Computed values

At the GGA-PBEsol level, otavite (cadmium(II) carbonate) shows a hole eff. mass (directional harmonic avg.) of 1.729 mₑ.
According to PBE+D3(BJ)-ATM, BaSrHf2O6 (barium strontium hafnium oxide) [P4/mmm] (under uniaxial strain of +1% in the [010] direction) has a hole eff. mass (directional harmonic avg.) of 1.305 mₑ, an E(ε) − E(0) of 1.050 meV/atom and a uniaxial stress σ (positive in tension) of 2.339 GPa.
According to GGA-PBE, YCrO3 (yttrium orthochromite) [Pnma] (+2% (100) biaxial strain) (remark: not the ground state) has a hole eff. mass (directional harmonic avg.) of 2.559 mₑ, a maximum spin magnetic moment on a single atom of 2.771 Bohr magnetons, an E(ε) − E(0) of 7.388 meV/atom and an average in-plane normal stress (+ tensile, − compressive) of 5.388 GPa. Experiment gives YCrO3 (Pnma) an ordered moment of 2.45 μB (for Cr, at 12 K, by neutron diffraction, on a powder).
At the mBJ level, SnSi2O6 [C2] (remark: doubtful) shows a hole eff. mass (directional harmonic avg.) of 3.550 mₑ.
According to GGA-PBEsol, hexagonal InGaO3 [P63/mmc] (at 3 GPa) has a hole eff. mass (directional harmonic avg.) of 1.574 mₑ.
At the GGA-PBE level, Ga3Al2BN6 [P3m1] (same cell size and shape as Sc3Al2BN6) shows a hole eff. mass (directional harmonic avg.) of 0.462 mₑ.
According to GGA-PBEsol, Ag2Al2SeS3 [C2] (+3% biaxial strain in the (001) plane) has a hole eff. mass (directional harmonic avg.) of 0.542 mₑ, an E(ε) − E(0) of 9.576 meV/atom and an average in-plane normal stress (+ tensile, − compressive) of 2.423 GPa.
At the r²SCAN level, calomel (dimercury dichloride) (+1% (100) biaxial strain) (remark: doubtful) shows a hole eff. mass (directional harmonic avg.) of 1.410 mₑ.
According to r²SCAN, ZrGeSi2O8 [C2/m] (pressurized to 8 GPa) has a hole eff. mass (directional harmonic avg.) of 1.475 mₑ.
At the GGA-PBE level, ZnInAlO4 (zinc indium aluminum oxide) [Imma] (+3.38% [100]/[001] shear strain) (remark: doubtful) shows a hole eff. mass (directional harmonic avg.) of 1.585 mₑ.
According to PBE+D3(BJ), HfPtS4 [P2/m] (-3% uniaxial strain along [001]) has a hole eff. mass (directional harmonic avg.) of 0.530 mₑ, an E(ε) − E(0) of 5.533 meV/atom and a uniaxial stress σ (positive in tension) of -2.892 GPa.
According to GGA-PBEsol, Ba4GaTaO8 (barium gallium tantalum oxide) [C2/m] (under uniaxial strain of +3.6% in the [100] direction) (remark: doubtful) has a hole eff. mass (directional harmonic avg.) of 2.410 mₑ.
According to GGA-PBEsol, Cs2PtBr3F3 [Fmm2] (remark: doubtful) has a hole eff. mass (directional harmonic avg.) of 1.220 mₑ.
According to GGA-PBEsol, TiSiO4 (titanium orthosilicate) [P2] (remark: doubtful) has a hole eff. mass (directional harmonic avg.) of 2.022 mₑ.
According to r²SCAN, In3P2As [Imm2] has a hole eff. mass (directional harmonic avg.) of 0.122 mₑ.
At the GGA-PBE level, Mg3Cd5Te8 (magnesium cadmium telluride) [Amm2] (Amm2 atomic arrangement with 54% mixed pairs) shows a hole eff. mass (directional harmonic avg.) of 0.254 mₑ.
At the GGA-PBE level, CsRbTeI6 [F-43m] (under uniaxial strain of +1.5% in the [001] direction) (remark: doubtful) shows a hole eff. mass (directional harmonic avg.) of 0.922 mₑ.
At the GGA-PBEsol level, KNaBi2Hf4O12 [Pmm2] shows a hole eff. mass (directional harmonic avg.) of 1.753 mₑ.
At the GGA-PBE level, vacancy-ordered double perovskite caesium hexachloroplumbate(IV) [Fm-3m] (under uniaxial strain of +0.75% in the [111] direction) (remark: doubtful) shows a hole eff. mass (directional harmonic avg.) of 2.136 mₑ.
At the GGA-PBE level, SnSiO4 [P2_1] (+3% (001) biaxial strain) (remark: doubtful) shows a hole eff. mass (directional harmonic avg.) of 3.919 mₑ.
At the GGA-PBE level, Si2GeO6 [C222] (+3% (001) biaxial strain) (remark: doubtful) shows a hole eff. mass (directional harmonic avg.) of 2.946 mₑ and an E(ε) − E(0) of 9.345 meV/atom.
According to r²SCAN, cubic caesium germanium iodide has a hole eff. mass (directional harmonic avg.) of 0.058 mₑ.
At the r²SCAN level, InAlS3 (indium aluminum sulfide) [P6_3/mmc] shows a hole eff. mass (directional harmonic avg.) of 0.901 mₑ.
According to r²SCAN, tetragonal Ruddlesden-Popper Sr3Hf2O7 (+0.8% (001) biaxial strain) has a hole eff. mass (directional harmonic avg.) of 1.462 mₑ, an E(ε) − E(0) of 1.881 meV/atom and an average in-plane normal stress (+ tensile, − compressive) of 2.515 GPa.
According to GGA-PBEsol, MgZn4S3Se2 [R3m] (-2.4% equibiaxial strain in (0001), other strain components zero) has a hole eff. mass (directional harmonic avg.) of 0.363 mₑ, an E(ε) − E(0) of 13.43 meV/atom and an average in-plane normal stress (+ tensile, − compressive) of -4.252 GPa.
According to GGA-PBEsol, CaNb2O6 (calcium metaniobate) [P4_2/mnm] (-1.2% (001) biaxial strain) has a hole eff. mass (directional harmonic avg.) of 2.261 mₑ, an E(ε) − E(0) of 3.855 meV/atom and an average in-plane normal stress (+ tensile, − compressive) of -3.837 GPa.
According to GGA-PBEsol, Li4Ti2SiGeO10 [P-4m2] (+3.6% (001) biaxial strain) has a hole eff. mass (directional harmonic avg.) of 1.458 mₑ, an E(ε) − E(0) of 13.51 meV/atom and an average in-plane normal stress (+ tensile, − compressive) of 5.698 GPa.
According to GGA-PBE, Sn2GeSi3N8 [Pm] (under uniaxial strain of +1.2% in the [001] direction) (remark: doubtful) has a hole eff. mass (directional harmonic avg.) of 2.468 mₑ.
At the GGA-PBEsol level, CSiO4 [P-3m1] (remark: doubtful) shows a hole eff. mass (directional harmonic avg.) of 1.252 mₑ.
According to GGA-PBEsol, InAl2As2P [P3m1] has a hole eff. mass (directional harmonic avg.) of 0.214 mₑ, a VRH shear modulus G of 36.52 GPa, an E_VRH of 93.38 GPa, an elastic tensor component C11 of 126.3 GPa and an elastic tensor component C12 of 46.29 GPa.
According to GLLB-SC, SiC3 [Imm2] (+3% uniaxial strain along [100], other dimensions held) has a hole eff. mass (directional harmonic avg.) of 0.379 mₑ.
At the r²SCAN level, Sn3GeS4 [Cm] shows a hole eff. mass (directional harmonic avg.) of 0.317 mₑ.